Computed values

r²SCAN+U run on La2CrO2I4 (space group C2/m) finished: cell volume per atom = 30 Å^3/atom
r2SCAN run on SrCo2C2 (space group I4/mmm) finished: cell volume per atom = 12 Å^3/atom
HSE06 run on CaThF6 (space group Fm-3m) finished: cell volume per atom = 23 Å^3/atom
r2SCAN run on VMnOsGe (space group F-43m) finished: cell volume per atom = 13 Å^3/atom
r²SCAN+D3 run on LiMgVO4 (space group I-4) finished: cell volume per atom = 13 Å^3/atom [measured: LiMgVO4 (Cmcm): volume 10.80 Å³/atom (293 K, diffraction)]
PBE run on CsRhSn2S6 (space group P-31m) finished: cell volume per atom = 31 Å^3/atom
PBE run on CsCu2F6 (space group I41/amd) finished: cell volume per atom = 16 Å^3/atom
r2SCAN run on anatase hafnia finished: cell volume per atom = 14 Å^3/atom [measured: HfO2 (P21/c): volume 11.53 Å³/atom (diffraction)]
r²SCAN+rVV10 run on hexagonal barium titanium selenide finished: cell volume per atom = 26 Å^3/atom
r2SCAN run on Ba3FeNbO7 (space group I4mm) finished: cell volume per atom = 15 Å^3/atom
r2SCAN run on SrHI (strontium hydride iodide) (space group P4/nmm) finished: cell volume per atom = 27 Å^3/atom [measured: volume 26.91 Å³/atom (diffraction)]
r2SCAN run on Cs2AgF5 (space group P4/mmm) finished: cell volume per atom = 23 Å^3/atom
r²SCAN+rVV10 run on KB3O5 (space group P1), no spin finished: cell volume per atom = 11 Å^3/atom
r2SCAN run on UB3C3 (space group Pm-3n) finished: cell volume per atom = 8 Å^3/atom
r²SCAN+rVV10 run on BaThBr6 (space group C2/c) finished: cell volume per atom = 36 Å^3/atom
r2SCAN run on In3GaAl2O9 (space group Cm) finished: cell volume per atom = 11 Å^3/atom